Computed values

With GFN1-xTB (tight binding), we obtain for WMoSe4 in P-6m2 a G<sub>VRH</sub> of 29.63 GPa, an isotropic Young's modulus in the Voigt–Reuss–Hill (VRH) scheme of 74.05 GPa, an elastic tensor component C<sub>11</sub> of 152.6 GPa, an elastic tensor component C<sub>12</sub> of 25.36 GPa, an elastic tensor component C<sub>13</sub> of 9.85 GPa and an elastic tensor component C<sub>33</sub> of 76.54 GPa.
Calculations on AlN in P-6m2 with r2SCAN+rVV10 yield a G<sub>VRH</sub> of 53.94 GPa, an isotropic Young's modulus in the Voigt–Reuss–Hill (VRH) scheme of 138.8 GPa, an elastic tensor component C<sub>11</sub> of 438.0 GPa, an elastic tensor component C<sub>12</sub> of 288.0 GPa, an elastic tensor component C<sub>13</sub> of 32.08 GPa and an elastic tensor component C<sub>33</sub> of 36.73 GPa. In experiments on AlN (P63mc), the shear modulus is 135 GPa (isotropic average of measured elastic constants). In experiments on AlN (hexagonal, P63mc), the Young's modulus is 350 GPa (ceramic, approximate).